Simulation summary

Within revPBE, Mg3Cd (space group P63/mmc) is found to have a longitudinal speed of sound of 4.30 km/s, a transverse speed of sound of 2.36 km/s and a Debye temperature of 276 K. Experiment gives it a Debye temperature of 290 K (calorimetric, low-temperature limit).
rock-salt EuSe (space group Fm-3m) was studied in BLYP (remark: without LO-TO splitting), where its highest zone-center phonon equals 114 cm⁻¹. As measured, it has a zone-centre TO phonon of 127 cm⁻¹ (face centered cubic).
vysotskite (PdS) was studied in AM05, where its lattice constant a equals 6.404 Å and its lattice constant c equals 6.575 Å. As measured, it has a = 6.429, c = 6.611 Å (tetragonal, single crystal, X-ray diffraction).
monoclinic SnCu₂S₃ was studied in MS2, where its formation energy equals -0.3 eV per atom. Experiment gives SnCu2S3 (Cc) a formation enthalpy of -263.8 kJ/mol, or -0.4557 eV/atom (powder, measured enthalpy of 2CuS + SnS reaction).